First-principles data

| formula | symmetry | case | functional | remark | result | measured |
|---|---|---|---|---|---|---|
| ordered Hf<sub>0.5</sub>Zr<sub>0.5</sub>SeTe | Pm | sheet, 1-layer slab | LDA | - | N(E) within ~0.2 eV of E<sub>F</sub> 0.219 states/eV per atom | - |
| cubic BaCl2 | Fm-3m | (111) surface, 4.2 Å film | r2SCAN | - | valence band maximum below the vacuum level 7.35 eV | - |
| ordered HfSn<sub>0.5</sub>Si<sub>0.5</sub>O<sub>4</sub> | I-4m2 | neutral antisite tin on the hafnium sublattice (4-fold site), 48-atom cell, μ<sub>i</sub> = μ<sub>i</sub>(pure element) | PBE | doubtful | E<sub>f</sub> 5.99 eV | - |
| (110)-oriented AsNiSi surface | F-43m | d<sub>slab</sub> = 9.9 Å | PBEsol | doubtful: it includes the strain energy of another functional's geometry | specific surface energy 0.76 J m-2 | - |
| ordered Bi<sub>2</sub>Se<sub>0.5</sub>S<sub>2</sub>Te<sub>0.5</sub> | Cm | - | PBE+D3(BJ) | - | ΔH<sub>f</sub> -0.38 eV/atom | - |
| ordered CsAuI<sub>2.5</sub>Br<sub>0.5</sub> | Fmm2 | - | PBEsol | doubtful | mean atomic volume 38.3 Å³/atom | - |
| 1T-S<sub>2</sub>Ta | - | sheet, 3 monolayers | PBE+D3(BJ) | - | N(E) within ~0.2 eV of E<sub>F</sub> 0.485 states/eV per atom | - |
| I<sub>2</sub>NbO | C2 | - | HSE06@PBE | - | theoretical band-gap energy 1.64 eV | I2NbO (C2): optical gap = 1.74 eV (nanostructure, 100 nm, optical absorption) |
| Co<sub>2</sub>MoSi<sub>2</sub>V | Pmn2<sub>1</sub> | - | PBEsol | - | lattice constant a 3.528 angstrom; lattice constant b 5.975 angstrom; lattice parameter c 6.821 angstrom; theoretical density 7.412 g/cc; average nearest-neighbor distance 2.321 angstrom; shortest interatomic distance 2.221 angstrom | - |
| α-SnO | P4/nmm | sheet, 3 layers | LDA | - | valence band maximum below the vacuum level 4.35 eV | SnO (P4/nmm): ionisation energy = 4.65 eV (film, p-type, measured in air, photoelectron spectroscopy in air) |
| B1 PbS | - | neutral sulfur vacancy defect, 32-atom host supercell, Pb-rich regime | LDA | doubtful: it includes the strain energy of another functional's geometry | E<sub>f</sub> 1.27 eV | - |
| Mg<sub>5</sub>O<sub>6</sub>Zn | C2/m | neutral magnesium vacancy defect (site 3 of 3), 24-atom cell, μ<sub>i</sub> = μ<sub>i</sub>(pure element) | r2SCAN | - | E<sub>f</sub> 8.94 eV | - |